Calculated properties

OFR2 predicts that FeCo (space group P4/mmm) has a V/N of 11 Å³/atom. Experimentally, FeCo (Pm-3m) has a volume of 11.66 Å³/atom (diffraction).
r2SCAN+rVV10 gives MgBeS₂ (space group Pna2₁) a V/N of 18 Å³/atom.
r2SCAN+rVV10 predicts that RuIrO5 (space group Cc) has a V/N of 10 Å³/atom.
r2SCAN predicts that Mn4N3 (space group R-3m) has a V/N of 12 Å³/atom.
r2SCAN gives Ti2Zn3Si (space group P63/mmc) a V/N of 14 Å³/atom.
r2SCAN gives MnP-type PdSi (space group Pnma) a V/N of 15 Å³/atom. Experimentally, it has a volume of 14.65 Å³/atom (diffraction).
r2SCAN predicts that KAlBi (space group Pbcm) has a V/N of 34 Å³/atom.
r2SCAN+rVV10 gives Sc₃BSe₆ (space group Pnma) a V/N of 23 Å³/atom.
r2SCAN gives BaSn₂AsN (space group Pc) a V/N of 29 Å³/atom.
r2SCAN+rVV10 gives BeTiN₂ (space group P4̄m2) a V/N of 10 Å³/atom.
r2SCAN gives SrLa (space group P3̄) (spin polarization neglected) a V/N of 47 Å³/atom.
r2SCAN predicts that Nb₆Mn₆BeSi₄C (space group P6̄2m) has a V/N of 13 Å³/atom.
r2SCAN gives Fe₆GeSi (space group P4/mmm) a V/N of 12 Å³/atom.
r2SCAN+rVV10 gives Ag₃AlP₂ (space group P2) a V/N of 19 Å³/atom.
r2SCAN predicts that VCuSi₂ (space group P4/nmm) has a V/N of 13 Å³/atom.
r2SCAN+rVV10 predicts that Sn₃SbAs (space group R3̄m) has a V/N of 29 Å³/atom.
r2SCAN predicts that W₂FeSn (space group P2/m) has a V/N of 17 Å³/atom.
r2SCAN gives Mn4Ir2Pd4Si (space group I4mm) a V/N of 15 Å³/atom.
r2SCAN gives BiVO4 (space group Cc) a V/N of 13 Å³/atom. When BiVO4 (Pbcn) is measured, the volume is 13.44 Å³/atom (diffraction).
r2SCAN+U predicts that V₃O₄ (space group I4₁/amd) has a V/N of 11 Å³/atom.
r2SCAN+rVV10 predicts that Ni₃GaP₃ (space group P6₃/mmc) has a V/N of 13 Å³/atom.
r2SCAN+rVV10 predicts that Ge₂TeS₆ (space group P1) has a V/N of 28 Å³/atom.
r2SCAN predicts that AlNb₂O₆ (space group P4₂/mnm) has a V/N of 11 Å³/atom.
r2SCAN predicts that La₂NbAg (space group P4/nmm) has a V/N of 29 Å³/atom.